Calculated properties

When CoFeNi$_{2}$ [P$\bar{3}$m1, no. 164] is calculated with EAM (force field), the atomic volume is 11.1 Å3/atom. When VOF [Pnma] is calculated with LDA, the formation energy from the elements is -2.69 eV atom⁻¹. We ran PBE on CHf$_{2}$Mo$_{2}$N [Cmmm, no. 65] and found that its average DOS within approximately ±0.2 eV of the Fermi level is 0.599 states/eV per atom. When Br$_{3}$Cs$_{4}$P$_{3}$ [Cm, no. 8] is calculated with PBE, the ρ is 2.710 g/cc, the average distance from each atom to its closest neighbor is 3.041 Å, the lattice constant a is 12.29 Å, the length of lattice vector b is 8.734 Å, the cell length c is 10.41 Å and the conventional unit cell angle β is 108.6 °. In experiments on BiKS2 (alloy, Fm-3m), the band gap is 1.23 eV (diffuse reflectance). When BiKS$_{2}$ [R$\bar{3}$m, no. 166] is calculated with HSE06@PBE, the calculated lowest direct bandgap is 2.441 eV. When MoAg [Cmmm] (-0.8% biaxial strain in the (100) plane) is calculated with PET-OMat-S (machine-learned potential), the energy relative to the unstrained structure is 0.449 meV per atom and the average in-plane stress (tensile positive) is -0.387 GPa. We ran HSE06@PBE on CdO$_{6}$Zn$_{5}$ [P3m1, no. 156] and found that its calculated band gap is 1.72 eV. We ran PBE on ordered ReTe$_{1.75}$S$_{0.25}$ [Cm, no. 8] (remark: doubtful: it includes the strain energy of another functional's geometry) and found that its formation energy from the elements is 0.02 eV atom⁻¹. Experiment gives AlNi (Pm-3m) a C44 of 112 GPa (B2, single crystal, 298 K) and a Poisson's ratio of 0.31 (CsCl type (B2)). When CsCl-type AlNi is calculated with PBEsol, the elastic stiffness c44 is 128.6 GPa, the unscreened plasma energy averaged over polarisation directions is 7.274 eV, the ρ × λ (directional average) is 7.243 10⁻¹⁶ Ω m², the Poisson's ratio (Voigt–Reuss–Hill average) is 0.302, the polycrystalline longitudinal sound velocity is 6.790 km s⁻¹ and the transverse sound velocity v$_{t}$ of the polycrystalline aggregate is 3.619 km s⁻¹. We ran AM05 on NiSi$_{2}$Ta [Pmn2$_{1}$, no. 31] (using the HfNiSi$_{2}$ cell parameters) and found that its average DOS within approximately ±0.2 eV of the Fermi level is 0.426 states/eV per atom. We ran PBEsol on COV$_{2}$ [R$\bar{3}$m, no. 166] (under biaxial strain of -1% in the (0001) plane) and found that its electronic density of states at the Fermi level N(E$_{F}$) is 0.512 states/eV per atom, its Fermi velocity averaged over the Fermi surface is 4.308 10⁵ m/s, its energy relative to the unstrained structure is 3.118 meV per atom and its average in-plane stress (tensile positive) is -5.264 GPa. When a sheet of W3MoS8 (+1% uniaxial strain in its plane, at right angles to a shortest lattice vector) is calculated with MACE-MPA-0 (machine-learned potential), the energy relative to the unstrained structure is 1.249 meV per atom and the σ$_{2D}$ (uniaxial, tensile positive) is 1.354 N/m. We ran PBEsol on a two-dimensional structure of Se$_{4}$TaW and found that its E$_{vac}$ − E$_{F}$ is 5.36 eV. We ran PBEsol on AuCoIn [P6$_{3}$/mmc, no. 194] and found that its atomic volume is 15.7 Å3/atom. When GaAl3O6 [R-3] is calculated with SevenNet-l3i5 (machine-learned potential), the G$_{VRH}$ is 108.5 GPa, the aggregate Young's modulus Y (VRH) is 270.2 GPa, the elastic stiffness c11 is 394.7 GPa, the elastic stiffness c12 is 128.3 GPa, the elastic stiffness c13 is 64.66 GPa and the elastic stiffness c33 is 309.8 GPa. When rutile O$_{2}$W is calculated with LDA, the average DOS within approximately ±0.2 eV of the Fermi level is 0.237 states/eV per atom. We ran PBE on a two-dimensional structure of HfOSe (ε$_{biax}$ = +0.5% in plane) (remark: doubtful) and found that its CBM depth below vacuum is 2.48 eV. In experiments on S2Ta (P63/mmc), the volume is 19.18 Å³/atom (diffraction). When 2H-S$_{2}$Ta is calculated with r²SCAN+D3(BJ), the atomic volume is 19.5 Å3/atom. We ran GW (G0W0 from PBE) on AsF$_{6}$Li [R$\bar{3}$, no. 148] (strained +3.38% in shear between [11$\bar{2}$0] and [1$\bar{1}$00]) and found that its calculated lowest direct bandgap is 9.981 eV. When TaNbCN [P3m1] (at 2.5 GPa) is calculated with SCAN, the average DOS within approximately ±0.2 eV of the Fermi level is 0.380 states/eV per atom and the Fermi velocity averaged over the Fermi surface is 4.668 10⁵ m/s. When ordered Mg$_{0.5}$Cd$_{0.5}$Se [P3m1, no. 156] is calculated with PBEsol, the hole effective mass m$_{h}$* harmonically averaged over directions is 0.344 m₀, the G$_{VRH}$ is 14.52 GPa, the aggregate Young's modulus Y (VRH) is 39.68 GPa, the elastic stiffness c11 is 70.58 GPa and the elastic stiffness c12 is 42.47 GPa. We ran optB86b-vdW on CrNaO$_{2}$ [C2/m, no. 12] and found that its net spin moment is 0.00 μ_B/atom. We ran r²SCAN on K$_{3}$O$_{12}$W$_{4}$ [Im$\bar{3}$m, no. 229] (under uniaxial strain of +1% in the [001] direction) and found that its average DOS within approximately ±0.4 eV of the Fermi level is 0.177 states/eV per atom. We ran HSE06 on a two-dimensional structure of ordered Hf$_{0.5}$Zr$_{0.25}$Ti$_{0.25}$NBr (remark: doubtful) and found that its CBM depth below vacuum is 4.57 eV. We ran r²SCAN on KNbO$_{6}$SrZr [P4/nmm, no. 129] (under biaxial strain of +0.75% in the (001) plane) and found that its atomic volume is 13.8 Å3/atom. When Cd6STe5 [P-4m2] is calculated with Stillinger-Weber (force field), the lowest zone-center optical phonon frequency (negative if imaginary) is 35.80 cm^-1. When CdF2 (cubic fluorite, Fm-3m) is measured, the static permittivity is 8 (radio-frequency impedance). When CdF$_{2}$ [P4$_{2}$/mnm, no. 136] is calculated with PBE, the static dielectric constant κ is 7.5. We ran PBE+D3(BJ) on VW3Se6Te2 [Pm] and found that its ⟨d⟩ from the V site to its 6 NNs is 2.523 Å. Experiment gives unstrained AlN (P63mc) a band gap of 6.02 eV. We ran GW (G0W0 from PBE) on wurtzite AlN [P63mc] (+2.4% biaxial strain in the (0001) plane) and found that its calculated band gap is 5.28 eV. When TaW$_{2}$ [Fmmm, no. 69] (+1.5% biaxial strain parallel to (001), zero out-of-plane strain) is calculated with PBE, the lowest zone-center optical phonon frequency (negative if imaginary) is 114.7 cm^-1. We ran r²SCAN+D3(BJ) on CuO$_{2}$Sn [P4mm, no. 99] (remark: doubtful) and found that its average DOS within approximately ±0.2 eV of the Fermi level is 0.292 states/eV per atom. We ran r²SCAN on CHfNZr [P3m1, no. 156] (+2.4% strain along [1$\bar{1}$00], no Poisson relaxation) and found that its average distance from each atom to its closest neighbor is 2.302 Å, its distance from carbon to the closest atom in its first coordination shell is 2.294 Å and its d$_{max}$ from C to its first coordination shell is 2.341 Å.